Calculated properties

Formula  Symmetry  System  experiment  Functional  Result
NiPdH₂  Fdd2  -  -  r²SCAN  volume 7.6 A^3/atom
LiBF₄  I4₁/a  -  LiBF4 (P3121): density 1.967 g/cm³  r²SCAN  volumetric mass density 2.42 g/cm^3; energy relative to competing phases 39 meV/atom; cohesive energy 5.02 eV/atom
RbTlCr₂O₈  C2/m  -  -  DD-r²SCANH with spin-orbit coupling  theoretical VBM–CBM gap 4.44 eV
Y2C  R-3m  -  -  GGA-PBEsol  largest atom-resolved magnetic moment 0.04 μ_B; saturation magnetisation μ_0M_s 0.07 T; abs((N_↑ − N_↓)/(N_↑ + N_↓)) at E_F 1 %
L12 TiPd₃  -  pH: 7  -  a Pourbaix diagram (r²SCAN, with tabulated energies of ions and oxides)  Pourbaix decomposition energy at pH 7 and 1.23 V 2.35 eV/atom; mole fraction of constituent elements other than O and H leached or evolved as gas at 1.23 V, pH 7 0.0 %; volume ratio of oxygen-containing solid products to the parent phase at pH 7 and 1.23 V 1.8
PtCu₄Zn₂  Immm  wavelength: 800, thickness: 10  -  GGA-PBEsol  color coordinate b* 8; C* value in CIELAB colour space 8; solar absorption efficiency of a flat surface 25 %; visible light transmittance of a film 10 nm thick 36 %; width of the spectral range with hyperbolic behavior 0.00 eV; reflectance contrast between polarisations at 800 nm 10 points
Re₂C  P6₃/mmc  -  -  GGA-PBEsol  volume 11.4 A^3/atom
TlInCl2  P21/m  -  -  r²SCAN+rVV10  volumetric mass density 5.60 g/cm^3; cohesive energy 3.01 eV/atom